Within GGA-PBE, a germanium substitutional in rhombohedral antimony [R-3m] (3.12% Ge) is found to have a lattice constant a of 4.343 Å, a lattice constant c of 11.55 Å, a mean distance from the doped site to its 3 nearest neighbours of 2.803 Å and a change in volume per atom of -1.035 %. Within GGA-PBEsol, a (10-10)-cut slab of lanthanum (about 10 Å thick) is found to have a lattice constant a of 3.668 Å, a lattice constant b of 5.966 Å, a mean distance to the nearest neighbour of 3.557 Å and a height between the outermost atoms of 7.222 Å. Within GGA-PBEsol, MoN [P63/mmc] is found to have a lattice constant a of 2.831 Å and a lattice constant c of 11.30 Å. CaSiGe [R3m] was studied in r2SCAN meta-GGA, where its lattice constant a equals 3.901 Å and its lattice constant c equals 15.80 Å. Within PBE+D3(BJ), WNbS2Se2 [P-6m2] is found to have a lattice constant a of 3.272 Å and a lattice constant c of 12.39 Å. Within GGA-PBEsol, ordered Mo0.5W0.5Co2 [F-43m] is found to have a lattice constant a of 6.529 Å. Niobium-site tantalum in NbMoS4 [P-6m2] (1 in 4) was studied in PBE+D3(BJ), where its lattice constant a equals 3.227 Å, its lattice constant c equals 11.98 Å, its mean distance from the doped site to its 6 nearest neighbours equals 2.446 Å and its change in volume per atom equals 0.164 %. A (111)-cut slab of strontium fluoride (about 10 Å thick) was studied in GGA-PBEsol, where its lattice constant a equals 4.071 Å and its mean distance to the nearest neighbour equals 2.483 Å. GaBNP [P-6m2] was studied in PBE+D3(BJ), where its lattice constant a equals 3.199 Å, its density equals 3.499 g/cm³, its mean distance to the nearest neighbour equals 1.847 Å and its mean distance from Ga to its 3 nearest neighbours equals 1.847 Å. Within GGA-PBEsol, magnesium-site cadmium in MgPd5P [P4/mmm] (1 in 4) is found to have a lattice constant a of 3.895 Å, a lattice constant c of 6.873 Å, a mean distance from the doped site to its 12 nearest neighbours of 2.812 Å and a change in volume per atom of 0.657 %. Within GGA-PBE, In substituting for Pb in PbSnSe2 [R-3m] (1 in 7) is found to have a lattice constant a of 4.334 Å, a lattice constant c of 21.17 Å, a mean distance from the doped site to its 6 nearest neighbours of 3.052 Å and a change in volume per atom of -0.898 %. A (111)-cut slab of calcium fluoride (about 9 Å thick) was studied in r2SCAN meta-GGA, where its lattice constant a equals 3.846 Å and its mean distance to the nearest neighbour equals 2.359 Å. ScAlB2N4 [Pm] was studied in GGA-PBEsol, where its lattice constant a equals 4.428 Å, its lattice constant b equals 2.870 Å and its lattice constant c equals 5.354 Å. Niobium-site bismuth in HfNbO4 [P-4m2] (1 in 4) was studied in GGA-PBEsol, where its lattice constant a equals 3.597 Å, its lattice constant c equals 5.157 Å, its mean distance from the doped site to its 8 nearest neighbours equals 2.411 Å and its change in volume per atom equals 5.567 %. Within GGA-PBEsol, Sc3InAlN5 [R3m] is found to have a lattice constant a of 3.139 Å and a lattice constant c of 38.33 Å. A niobium substitutional in tantalum [Im-3m] (1 in 32) was studied in GGA-PBE, where its lattice constant a equals 3.320 Å, its mean distance from the doped site to its 8 nearest neighbours equals 2.864 Å and its change in volume per atom equals -0.056 %. Within r2SCAN meta-GGA, hafnium-site gallium in SnHfO4 [Cmmm] (1 in 4) is found to have a lattice constant a of 6.734 Å, a lattice constant b of 6.789 Å, a lattice constant c of 3.173 Å, a mean distance from the doped site to its 6 nearest neighbours of 2.017 Å and a change in volume per atom of -1.724 %. Within r2SCAN meta-GGA, indium-site tin in Sc2InN3 [P-3m1] (1 in 8) is found to have a lattice constant a of 3.227 Å, a lattice constant c of 15.65 Å, a mean distance from the doped site to its 6 nearest neighbours of 2.240 Å and a change in volume per atom of -0.234 %. Within GGA-PBEsol, TiTaSi2 [P-6m2] is found to have a lattice constant a of 2.910 Å, a lattice constant c of 8.272 Å, a density of 7.803 g/cm³, a mean distance to the nearest neighbour of 2.650 Å and a shortest distance between two atoms of 2.636 Å. When HfNi (Cmcm) is measured, a = 3.22, b = 9.82, c = 4.12 Å (cell quoted from ICSD entry 638689, on the paper's own axes). Within GGA-PBE, B33 HfNi [Cmcm] is found to have a lattice constant a of 3.259 Å, a lattice constant b of 9.820 Å, a lattice constant c of 4.068 Å, a density of 12.10 g/cm³, a mean distance to the nearest neighbour of 2.641 Å and a shortest distance between two atoms of 2.618 Å. Within GGA-PBEsol, cobalt-site iron in CoCuSi4 [R-3m] (1 in 4) is found to have a lattice constant a of 3.848 Å, a lattice constant c of 18.84 Å, a mean distance from the doped site to its 8 nearest neighbours of 2.301 Å and a change in volume per atom of -0.213 %. La substituting for Sr in SrCaC2As4 [Pmmm] (1 in 4) was studied in DFT-LDA, where its lattice constant a equals 5.336 Å, its lattice constant b equals 5.322 Å, its lattice constant c equals 6.851 Å, its mean distance from the doped site to its 2 nearest neighbours equals 2.647 Å and its change in volume per atom equals -1.101 %. In the lab, GeSe2 (I-42d) shows a = 5.731, c = 9.691 Å (powder X-ray diffraction). In the lab, GeSe2 (orthorhombic) shows a density of 4.345 g/cm³. cristobalite-like germanium diselenide [I-42d] was studied in GGA-PBEsol, where its lattice constant a equals 5.761 Å, its lattice constant c equals 9.642 Å, its density equals 4.786 g/cm³, its mean distance to the nearest neighbour equals 2.378 Å and its shortest distance between two atoms equals 2.378 Å. Experimentally, Ba3N (P63/mcm) has a = 7.642, c = 7.05 Å (experimental cell). Ba3N [P6_3/mcm] was studied in GGA-PBEsol, where its lattice constant a equals 7.553 Å and its lattice constant c equals 6.923 Å. Ga2AlAs2Sb [P3m1] was studied in GGA-PBE, where its lattice constant a equals 4.179 Å, its lattice constant c equals 10.23 Å, its density equals 4.701 g/cm³, its mean distance to the nearest neighbour equals 2.522 Å and its shortest distance between two atoms equals 2.488 Å. Aluminum-site tin in InGaAl2O6 [P-3m1] (1 in 8) was studied in GGA-PBEsol, where its lattice constant a equals 3.209 Å, its lattice constant c equals 11.92 Å, its mean distance from the doped site to its 5 nearest neighbours equals 2.030 Å and its change in volume per atom equals 3.695 %. Within r2SCAN meta-GGA, PtPdSi2 [Pmc2_1] is found to have a lattice constant a of 3.533 Å, a lattice constant b of 6.045 Å and a lattice constant c of 5.601 Å. Within GGA-PBE, barium iron niobate [Pmm2] (remark: not the ground state) is found to have a lattice constant a of 4.027 Å, a lattice constant b of 8.425 Å, a lattice constant c of 4.027 Å, a density of 6.314 g/cm³, a mean distance to the nearest neighbour of 2.156 Å and a mean distance from Fe to its 6 nearest neighbours of 2.088 Å. FeCo2 [P-6m2] was studied in GGA-PBEsol, where its lattice constant a equals 2.442 Å, its lattice constant c equals 12.02 Å, its density equals 9.293 g/cm³, its mean distance to the nearest neighbour equals 2.439 Å and its shortest distance between two atoms equals 2.435 Å. Within PBE+D3(BJ), Hf2SSeTe2 [P3m1] is found to have a lattice constant a of 3.768 Å and a lattice constant c of 12.61 Å. Hf3N2O3 [Cmcm] was studied in GGA-PBEsol, where its lattice constant a equals 4.022 Å, its lattice constant b equals 10.48 Å and its lattice constant c equals 10.49 Å. Within DFT-LDA, ordered CsCl0.75Br0.25 [Pmmm] is found to have a lattice constant a of 4.021 Å, a lattice constant b of 5.696 Å and a lattice constant c of 11.36 Å.